Simulation summary

Calculations on Fe in Fm-3m with DFT (PBEsol) yield a mean atomic volume of 10 Å^3/atom. When Fe (Fm-3m) is measured, the volume is 11.58 Å³/atom (diffraction).
With GFN1-xTB (tight binding), we obtain for 4H-CSi (ε_biax = -1.5% in the (0001) plane) an E_strain of 8.015 meV per atom and a direction-averaged in-plane stress σ_ip (positive for tension) of -7.746 GPa.
With rSCAN, we obtain for rock-salt SrTe (-1.2% [001] uniaxial strain) an E_strain of 1.531 meV per atom and a uniaxial stress (+ tensile, − compressive) of -1.027 GPa.
With TPSS, we obtain for SnSiO4 in Pc (+1% biaxial strain in the (001) plane) (remark: doubtful) a hole effective mass (harmonic mean over directions) of 4.246 m₀.